DFT (PBEsol) gives SnGeO4 (space group Cmmm) a volume per atom of 10.8 Å^3/atom.
DFT (PBEsol) gives VPt3 (space group Pm-3m) a volume per atom of 14.5 Å^3/atom. In the lab, it shows a volume of 14.59 Å³/atom (diffraction).
MACE-MPA-0 (machine-learned potential) gives low cristobalite (silicon dioxide) a volume per atom of 15.5 Å^3/atom. In experiments on it, the volume is 14.40 Å³/atom (338 K, diffraction).
PET-OMat-S (machine-learned potential) predicts that GaVC2 (space group R3m) has a volume per atom of 12.3 Å^3/atom.
DFT (PBEsol) predicts that In2Al3 (space group P-1, no. 2) has a volume per atom of 20.5 Å^3/atom.
Stillinger-Weber (force field) predicts that Cd4TeS3 (space group P-43m, no. 215) has a volume per atom of 27.0 Å^3/atom.
MACE-MPA-0+D3(BJ) (machine-learned potential) predicts that Mg2ZnCl6 (space group C2/m, no. 12) has a volume per atom of 21.6 Å^3/atom.
PET-MAD-S 1.6 (machine-learned potential) predicts that Au3AsS3 (space group R3c, no. 161) has a volume per atom of 22.2 Å^3/atom.